First-principles data

formula; space group; theory; result; measured
monoclinic NaPt(SO4)2; No. 12; r2SCAN; largest spin moment within a sphere 0.54 μB; -
orthorhombic Mn5Ru; No. 65; r2SCAN; largest spin moment within a sphere 3.73 μB; -
Mn2MoGe; I4/mmm; r2SCAN; largest spin moment within a sphere 3.45 μB; -
KCu2MoBr8; P-1; r2SCAN+U+rVV10; largest spin moment within a sphere 2.30 μB; -
SrPuF5; C2/c; r2SCAN+U; largest spin moment within a sphere 4.45 μB; -
tetragonal LaTaVGe2; No. 119; r2SCAN; largest spin moment within a sphere 1.12 μB; -
MoMn8Ru3; P3m1; r2SCAN; largest spin moment within a sphere 2.88 μB; -
tetragonal V2NiIr9; No. 123; r2SCAN; largest spin moment within a sphere 0.51 μB; -
monoclinic BaCuIrO6; No. 5; r2SCAN; largest spin moment within a sphere 0.56 μB; -
rhombohedral LaFeO3; No. 167; r2SCAN+U; "largest spin moment within a sphere 3.92 μB; mean spin splitting in the top 1 eV of filled states 0.018 eV; mean spin splitting in the bottom 1 eV of empty states 0.010 eV; best other order less best altermagnet 74 meV per magnetic atom"; LaFeO3 (Pnma): ordered moment = 4.65 μB (for Fe, 43 K, neutron powder diffraction)
monoclinic SrMnAl11; No. 12; r2SCAN; largest spin moment within a sphere 2.84 μB; -
triclinic KAg2MnBr6; No. 1; r2SCAN+U+rVV10; largest spin moment within a sphere 4.53 μB; -